formula; space group; case; functional; remark; result; experiment
Bi2 O2 S1; I4/mmm; -; DD-r²SCANH with spin-orbit coupling; -; DD-r²SCANH direct–fundamental gap difference Eg,dir − Eg 0.77 eV; -
GdCuO2; R-3m; -; HSE06 hybrid DFT; -; "thermal-conductivity-weighted median phonon mean free path at 300 K from HSE06 BTE calculations 207.7 nm; four-phonon scattering rate normalized to the total rate for heat-carrying phonons at 300 K (BTE at the HSE06 level) 9.0 %"; -
Zn2SiO4-I; -; -; HSE06 hybrid DFT; -; "calculated minimum direct band gap 4.78 eV; calculated density 4.22 g/cm³; energy relative to the most stable decomposition products -42 meV per atom"; band gap 5.4 eV (willemite), density 4 g/cm³ (willemite)
As1 Br6 Hg1 Rb2; Fm-3m; (331) face; r²SCAN+rVV10; -; surface energy 0.18 J/m²; -
Ca1 Fe1 Mg14 O16; Pmmm; -; r²SCAN+U; -; "phonon mean free path at 50% cumulative lattice thermal conductivity at 300 K (BTE, r2SCAN+U) 146.6 nm; four-phonon contribution to the total scattering rate of heat-carrying phonons at 300 K (BTE, r2SCAN+U) 4.6 %"; -
CaCo2Si2; I4/mmm; -; r2SCAN meta-GGA; -; formation energy per atom -0.55 eV atom⁻¹; -
Al1 Ni1 O8 W2; P1; -; Boltzmann equation in r²SCAN+U; without scattering by spins; "κ_lat anisotropy (most conductive over least conductive direction) at T = 300 K calculated with r2SCAN+U 1.41; lattice thermal conductivity along the least conductive direction at 300 K (r2SCAN+U) 7.22 W/m·K; r2SCAN+U BTE lattice thermal conductivity κ_lat at 300 K, averaged over x, y and z 8.46 W/m·K"; -
Ga2 Ge1 Se1; I-42d; temperature: 300, grain: 1; HSE06 hybrid DFT; -; "BTE-calculated κ_latt in the direction of easiest heat flow at 300 K (DFT-HSE06) 9.19 W/m·K; average isotopically pure lattice thermal conductivity at 300 K (BTE, HSE06) 9.32 W/m·K; four-phonon scattering rate normalized to the total rate for heat-carrying phonons at 300 K (BTE at the HSE06 level) 9.7 %; thermal-conductivity-weighted median phonon mean free path at 300 K from HSE06 BTE calculations 86.0 nm; a-axis lattice thermal conductivity at 300 K (BTE, HSE06) 9.19 W/m·K; HSE06 phonon thermal conductivity in the b direction at 300 K from Boltzmann transport theory 9.19 W/m·K"; -
Mg2 O8 Zr3; P6_3mc; -; r²SCANh; without LO-TO splitting; highest phonon wavenumber at q = 0 (without LO–TO splitting) 682 cm⁻¹; -
Au3 Si1; I4/mmm; -; r²SCAN, with independent particles; -; "optical constant k of the film at 193 nm 1.73; 193 nm refractive index (RI) of the film 1.44"; -
Ga4 Hg1 Sb4 Te1; Cm; (11-4) face; r²SCAN+rVV10; -; surface energy 0.58 J/m²; -
Cu2BeSnS4; I-42m; (112) surface; r²SCAN+rVV10; may be polar; surface energy 0.66 J/m²; -
rock-salt MnO; Fm-3m; -; r2SCAN meta-GGA; -; average volume per atom 10.8 Å³ per atom; volume 11.02 Å³/atom (diffraction)
Ag1 Ga1 Y1; C2/m; -; r2SCAN meta-GGA; -; average volume per atom 21.0 Å³ per atom; -
As1 Br2 Na5 S4; Amm2; -; a fit to the RPA's screening (on r²SCAN's bands); -; screening parameter 1.16 Å⁻¹; -
C3 Cr2 Ta2; C2/m; -; r2SCAN meta-GGA; -; K0 222 GPa; -
Mo1 O6 V3; R3; -; r²SCAN+U, for one domain at 0 K; -; magnitude of d33 along [001] 1.4 pC/N; -
Ag2 F7 Zr1; C2/c; (310) face; r²SCAN+rVV10; -; surface energy 0.67 J/m²; -
ordered As2Te1.5S1.5; P2_1/m; -; r²SCAN+rVV10; -; average volume per atom 26.1 Å³ per atom; -
Cr1 In3 O6; Ia-3; -; r2SCAN meta-GGA; -; K0 180 GPa; -
As2 Bi24 O41; P222; -; r2SCAN meta-GGA; without LO-TO splitting; highest phonon wavenumber at q = 0 (without LO–TO splitting) 782 cm⁻¹; -
Hg1 K1 O9 P3; P2_12_12_1; -; r²SCANh; without LO-TO splitting; highest phonon wavenumber at q = 0 (without LO–TO splitting) 1276 cm⁻¹; -
As5 S1 Sc6; C2/m; -; anisotropic Eliashberg theory in r²SCAN; -; Tc (anisotropic Eliashberg, r2SCAN) 0.0 K; -
Sb2 Se1; P-3m1; -; rev-vdW-DF2; -; "calculated density 6.15 g/cm³; energy relative to the most stable decomposition products 5 meV per atom; total DOS at the Fermi energy 0.06 per eV per atom"; -
Mo1 O6 Sc1 Sr2; P2_1/c; -; r2SCAN meta-GGA; -; average volume per atom 12.9 Å³ per atom; -
Mg2NbN3; C2/m; -; a calculation of effective masses (r²SCAN on HSE06's structure, without spin-orbit coupling); -; "DOS effective mass of electrons mde 0.51 m_e; valence-band DOS effective mass 1.32 m_e; direction-averaged hole mass 0.78 m_e; closest approach in energy of the next band to the lowest conduction band in the vicinity of the CBM 1.07 eV; smallest principal value of the conduction-band effective mass tensor 0.33 m_e; heaviest principal electron mass 1.29 m_e"; -
Ba1 O10 Si3 Y2; P2_1/m; -; HSE06 hybrid DFT; -; calculated band gap Eg 6.67 eV; -
Hf1 S5; Cmcm; -; r²SCAN, with independent particles; -; "optical constant k of the film at 365 nm 1.48; 365 nm refractive index (RI) of the film 2.11"; -
Ca1 Ge1 O3; P-1; -; HSE06 hybrid DFT; -; calculated minimum direct band gap 5.22 eV; -
Au1 La1 Sn1; P6_3mc; -; r2SCAN meta-GGA; -; "light transmittance τv of a layer of thickness 10 nm under daylight illumination 27 %; quasi-static Q_LSPR (−ε1/ε2) at 633 nm 0.33; 633 nm reflectivity 63 %; reflectivity difference ΔR between polarisations at λ = 633 nm 18 points"; -
Ba2NiWO6; Fm-3m; temperature: 300, mass of: W, mass: 58.7; Boltzmann equation in r²SCAN+U, with W's mass set to 58.7; without scattering by spins; "b-axis κL at 300 K (r2SCAN+U, phonon BTE, one element's mass altered) 5.91 W/m·K; c-axis lattice thermal conductivity at 300 K from the Boltzmann transport equation in r2SCAN+U with the atomic mass of one element modified 5.91 W/m·K"; -
Lu1 P1 Pd1; Pnma; -; r²SCAN+rVV10; -; "shear modulus 74 GPa; modulus of elasticity in tension 188 GPa"; -